DFT results

AlAg (Pmmn), neutral missing Ag atom (v_{Ag}), 32-atom supercell at -1.2% (010) epitaxial strain by PBE → mean outward shift of the defect site's first shell of neighbours -0.059 Å, largest shift of a host atom 0.109 Å
Ba2ZrTiO6 (Fm-3m), V substituting for Zr, 1 in 4 by PBEsol → calculated widest gap near the Fermi level 1.916 eV, calculated gap between filled and empty levels 0.000 eV; vs experimental value: undoped Ba2ZrTiO6 (alloy, Pm-3m): band gap = 3.3 eV (diffuse reflectance)